Simulation summary

| formula | symmetry | system | method | remark | result | measured |
|---|---|---|---|---|---|---|
| delafossite silver indium oxide | R-3m | - | PET-MAD-S 1.6+D3(BJ) (machine-learned potential) | - | volume 14.6 Å³/atom | volume 14.63 Å³/atom (diffraction) |
| chalcopyrite cadmium silicon arsenide | - | - | DFT (PBE) | - | volume 24.8 Å³/atom | - |
| TaV2B6 | R-3m | - | DFT (PBE) | doubtful: it includes the strain energy of another functional's geometry | mixing energy relative to TaB2 and VB2 in the P6/mmm structure 17.59 meV atom⁻¹ | - |
| tetragonal lead titanate | P4mm | ε_biax = +1.6% in the (001) plane | HSE06 hybrid DFT | - | theoretical smallest direct gap 3.242 eV | - |
| rock-salt calcium selenide | - | - | DFT (PBEsol) | - | directional harmonic mean hole mass ⟨1/mh*⟩⁻¹ 0.378 m_0; Voigt–Reuss–Hill shear modulus 35.04 GPa; modulus of elasticity (Hill average) 85.98 GPa; elastic stiffness coefficient c11 119.6 GPa; elastic stiffness coefficient c12 18.88 GPa | - |
| zinc-blende CdTe | F-43m | +1% biaxial strain in the (001) plane | PET-MAD-S 1.6+D3(BJ) (machine-learned potential) | - | strain energy 0.555 meV atom⁻¹; direction-averaged in-plane stress σip (positive for tension) 0.264 GPa | - |
| Ti2RuAl | P4/mmm | - | r2SCAN meta-GGA | - | θD^el 424.6 K | - |
| AlRh | P3m1 | - | DFT (PBEsol) | - | basal-plane ρe-ph at 300 K 9.172 μΩ cm; 300 K lattice-scattering resistivity along c 30.18 μΩ cm; electron-phonon coupling strength λ 0.372; electronic mean free path ℓ at 300 K 7.334 nm | - |